1T-chromium ditelluride; rVV10; lattice constant a 3.869 Å; c 6.168 Å; mass per unit volume 6.380 g/cm³; mean NN distance 2.723 Å; vs observed: a = 3.782, c = 6.02 Å (single crystal, 120 K, single-crystal X-ray diffraction)
cubic rhodium monotelluride (Fm3̄m); PET-OMAD-S (machine-learned potential); GH 28.36 GPa; Young's modulus (Voigt–Reuss–Hill average) 79.03 GPa; ΔE (vs. P63/mmc phase) 252.5 meV/atom
NbMoSSe3 (P3m1); PBE+D3(BJ); atomic volume 19.8 Å3/atom
Au4In5Ga3 (P-43m); DFT (r2SCAN); computed E_gap 0.00 eV
fcc palladium; DFT-PBE; D(E) averaged from about 0.2 eV below to about 0.2 eV above EF 2.248 states/eV per atom; ⟨vF⟩ 2.743 10⁵ m/s
trigonal NiMgLiF₆ (P3̄1c); PBE+U; atomic volume 10.6 Å3/atom
trigonal As₄SeS (P3̄m1); DFT (LDA) (remark: doubtful: it includes the strain energy of another functional's geometry); E_form -0.04 eV per atom
hexagonal trivanadium tetrasulfide (P6₃/m), uniaxial strain ∥ [112̄0]: +0.8%; DFT-PBE; atomic volume 16.7 Å3/atom; vs observed: unstrained V3S4 (P63/m): volume 16.99 Å³/atom (295 K, diffraction)